Computed values

Y12Ni6Pb [Im-3] was studied in DFT-r2SCAN, where its shear modulus equals 29 GPa and its Young's modulus equals 74 GPa.
KSnO2 [P-1] was studied in DFT-HSE06, where its calculated least direct gap equals 3.82 eV.
The (111) surface of Tb4Rh7Sb6 [Im-3m] was studied in DFT-r2SCAN, where its surface energy equals 1.11 J/m2.
The (332) surface of Hf4NiGa [P4/mcc] was studied in DFT-r2SCAN, where its work function equals 4.08 eV.
Within DFT-r2SCAN, GdZnGa [P6_3/mmc] is found to have a largest atomic moment of 7.20 μB, a magnetisation of 1.41 T, a size of the spin polarisation at Fermi level of 1 % and a lead of parallel spins over the best other order of 11 meV per magnetic atom.
Sr2PtH6 [I4/mmm] was studied in DFT-r2SCAN, where its density equals 5.03 g/cm³, its energy above competing phases equals 133 meV/atom and its cohesive energy equals 3.13 eV/atom.
Within optB86b-vdW, zirconium tetrachloride (ZrCl4) [P2/c] is found to have a volume of 27.3 Å³/atom. When ZrCl4 (P2/c) is measured, the volume is 27.82 Å³/atom (diffraction).
Within DFT-r2SCAN, Ta3V2B6 [Cmmm] is found to have a density of 10.84 g/cm³, an energy above competing phases of 13 meV/atom, a cohesive energy of 7.22 eV/atom and a states at Fermi level of 0.29 per eV per atom.
A (10-10)-oriented surface of Li3FeSi2O7 [P6_3] was studied in DFT-r2SCAN, where its surface energy equals 1.08 J/m2.
Within diffusion Monte Carlo on cohesion (with LDA's fixed nodes), anti-Ruddlesden–Popper Ba4As2O [I4/mmm] is found to have a cohesive energy by diffusion Monte Carlo of 4.02 eV per atom.
Within DFT-r2SCAN, SrAu3Ge [P4/nmm] is found to have a shear modulus of 23 GPa and a Young's modulus of 64 GPa.
Within DFT-r2SCAN, C15 LaPt2 [Fd-3m] is found to have a formation energy of -1.16 eV/atom.
Within DFT-r2SCAN, a (021)-oriented surface of Sr2Rh5B4 [Fmmm] is found to have a surface energy of 1.66 J/m2.
Within DFT-r2SCAN, V5Ge3B [P6_3/mcm] is found to have a bulk modulus of 137 GPa.
SrB4S7 [Pmn21] was studied in DFT-HSE06, where its volume equals 16.0 Å³/atom.
Sc2Mo [P4/nmm] was studied in DFT-PBEsol, where its calculated band gap equals 0.00 eV.
Within DFT-r2SCAN, Ca3Pt4Ge4 [Immm] is found to have a shear modulus of 52 GPa and a Young's modulus of 136 GPa.
Within DFT-r2SCAN, CuAl2S4 [Fd-3m] (remark: the magnetic order is undecided) is found to have a largest atomic moment of 0.15 μB, a magnetisation of 0.00 T, a size of the spin polarisation at Fermi level of 0.00 % and a lead of parallel spins over the best other order of -1 meV per magnetic atom.
A (0001)-oriented surface of Ti2GaC MAX phase [P6_3/mmc] was studied in DFT-r2SCAN, where its surface energy equals 2.27 J/m2.
calcium carbide (CaC2) [I4/mmm] was studied in diffusion Monte Carlo on cohesion (with LDA's fixed nodes), where its cohesive energy by diffusion Monte Carlo equals 5.88 eV per atom.
BaSrCeHfO6 [P-1] was studied in DFT-r2SCAN, where its density equals 6.91 g/cm³, its energy above competing phases equals 40 meV/atom and its cohesive energy equals 6.63 eV/atom.
Within derived from VASP (r2SCAN) and from the RPA on formation and cohesion (on r2SCAN's orbitals), HfPtAl [P-62c] is found to have a disagreement between the RPA's formation energy and the functional's of 0.08 eV per atom.
LaHf3N4 [P6_3/mmc] was studied in DFT-r2SCAN, where its volume equals 12.9 Å³/atom.
Within DFT-r2SCAN, NaRh2O4 [Fd-3m] is found to have a density of 5.75 g/cm³, an energy above competing phases of 57 meV/atom, a cohesive energy of 4.47 eV/atom and a states at Fermi level of 0.76 per eV per atom.